crystal & symmetry & case & theory & result & observed \\
\hline
UHTe & P-6m2 & - & r2SCAN & density ρ 9.60 g/cm³; signed distance to the hull of all other phases (positive above) -97 meV/atom; cohesive energy 4.32 eV/atom; DOS at the Fermi level 0.06 per eV per atom & - \\
hafnium zirconium oxide (Hf$_{2}$Zr$_{2}$O) & Cmce & - & HSE06, intrinsic part, bands filled at 300 K & HSE06 SHC -129 ħ/e S/cm; collinear spin Hall conductivity from HSE06 with spins parallel to the spin current 46 ħ/e S/cm & - \\
As$_{3}$Se$_{4}$ & C2/m & - & r²SCAN+rVV10 & formation energy -0.01 eV/atom & - \\
rock-salt LaTe & - & - & G0W0 from r²SCAN & G0W0 quasiparticle lifetime of electrons 2 eV above the Fermi level 1.7 fs; G0W0 electron inelastic mean free path at 2 eV 0.3 nm; G0W0 electron inelastic mean free path at 5 eV 0.7 nm & - \\
manganese cobalt germanide (Mn$_{3}$Co$_{4}$Ge$_{6}$) & Cmm2 & (1 1 0)-oriented surface & r2SCAN & specific surface energy 1.28 J/m2 & - \\
zircon-type TmVO$_{4}$ & - & window: 700 1400 & PBEsol & dominant Raman peak position (700–1400 cm⁻¹ window) 911 cm^-1; Raman scattering efficiency of the strongest peak in the 700–1400 cm⁻¹ range 557.4 10⁻⁹ per cm and steradian; differential Raman cross-section per unit volume summed over all non-LO lines between 700 and 1400 cm⁻¹ 843.1 10⁻⁹ per cm and steradian; peak area of the strongest Raman mode in the 700–1400 cm⁻¹ region normalized to the area of the entire spectrum 37 %; maximum phonon frequency ω$_{max}$ at the Gamma point (no NAC) 911 cm^-1 & highest zone-centre phonon 894 cm⁻¹ (Raman) \\
intermetallic MgPd$_{2}$In$_{3}$ & P$\bar{4}$m2 & - & r2SCAN & modulus of rigidity (G) 24 GPa; E-modulus 65 GPa & - \\
ilmenite-type LiNbO$_{3}$ & - & - & Boltzmann equation in r²SCAN+rVV10 & ratio of coherence conductivity κ$_{c}$ to total lattice thermal conductivity κ$_{L}$ at room temperature (BTE with the r2SCAN functional) 14.11 %; κ$_{L}$ anisotropy (max/min) at room temperature from the r²SCAN phonon BTE 1.22; lowest directional κ$_{L}$ at room temperature (r2SCAN, phonon BTE) 3.24 W/(m·K); mean phonon Γ/ω at room temperature (r2SCAN BTE) 5.28 %; average lattice thermal conductivity at room temperature from the Boltzmann transport equation with r2SCAN 3.73 W/(m·K); mean phonon thermal conductivity κ$_{ph}$ at room temperature and 20 nm grain size calculated using r2SCAN with van der Waals corrections 2.33 W/(m·K) & LiNbO3 (R3c): thermal conductivity 0.042 W/(cm K) (300 K) \\
Ba4TiNb9O18 & P4/mmm & - & r2SCAN & formation energy -2.85 eV/atom & - \\
AsTeSe & P21/c & - & HSE06+D3 & cell volume per atom 26.1 Å^3/atom & - \\
iridium silicide (Ir$_{3}$Si) & I4/mcm & (0 0 1)-oriented surface & PBEsol & specific surface energy 2.94 J/m2 & - \\
melilite-type Sr$_{2}$ZnGe$_{2}$O$_{7}$ & - & - & HSE06 & magnetic moment 0.00 μ_B/atom & - \\
CsH$_{2}$PO$_{2}$ & Pnma & (1 0 1)-oriented surface & r2SCAN & specific surface energy 0.14 J/m2 & - \\
Cd$_{2}$SnGeP$_{4}$ & I$\bar{4}$ & - & r2SCAN & formation energy -0.17 eV/atom & - \\
Hf2FeAl3 & R-3m & wavelength: 633, thickness: 10 & r²SCAN, from the optical spectrum & free-carrier plasma energy 3.92 eV & - \\
CaSe & F-43m & - & r2SCAN & calculated band gap 3.70 eV & CaSe (phase not stated): band gap 3.85 eV (2 K, indirect, X-Γ) \\